Calculations on Na2PdH4 in I4/mmm with HSE06 hybrid DFT yield a computed direct gap E_g^dir of 3.47 eV.

With r2SCAN meta-GGA, we obtain for CePd2Sn2 in P21/m a volume per atom of 22.5 Å³ per atom.

With r2SCAN meta-GGA, we obtain for tetragonal V2B in I4/mcm, tetragonal a volume per atom of 10.4 Å³ per atom.

With r2SCAN meta-GGA, we obtain for rhombohedral V3MoO6 in R3, rhombohedral a ΔE_f of -2.43 eV/atom.

Calculations on the (3 1 -1) surface plane of monoclinic K2TiS3 in C2/c, monoclinic with r2SCAN meta-GGA yield a γ_surf of 0.23 J/m^2.

With r2SCAN+U, we obtain for TaMoO5 in C2/c a shear modulus of elasticity of 92 GPa and a modulus of elasticity in tension of 240 GPa.

With r2SCAN+rVV10, we obtain for Na3BP2 in P21/c a ΔE_f of -0.45 eV/atom.

With r2SCAN+U, we obtain for orthorhombic Gd3MoO7 in P2_12_12_1, orthorhombic a density of 7.63 g/cm^3 and a formation energy with respect to competing phases of 3 meV atom⁻¹.

Calculations on Zr2CoCuSn2 in I-42d with r2SCAN meta-GGA yield a ΔE_f of -0.53 eV/atom.

Calculations on InAs with HSE06 hybrid DFT yield a computed direct gap E_g^dir of 0.43 eV. Experimentally, it has a band gap of 0.36 eV (cubic, 300 K).

With G0W0 from HSE06, we obtain for orthorhombic CuSiO3 in Pmma, orthorhombic a minimum direct quasiparticle gap within a single spin channel (G_0W_0, HSE06 starting point) of 6.67 eV, an exchange splitting of the conduction band minimum from G0W0 on top of HSE06 of 0.00 eV, a QP energy gap E_g from HSE06-based G0W0 of 6.28 eV and a VBM exchange splitting ΔE_ex (G₀W₀/HSE06) of 0.00 eV. In the lab, CuSiO3 (dehydrated dioptase, R-3) shows a band gap of 3.52 eV (powder, 300 K, UV-VIS reflectance).

With r2SCAN meta-GGA, we obtain for TiSn4O10 in P-1 a shear modulus of elasticity of 102 GPa and a modulus of elasticity in tension of 264 GPa.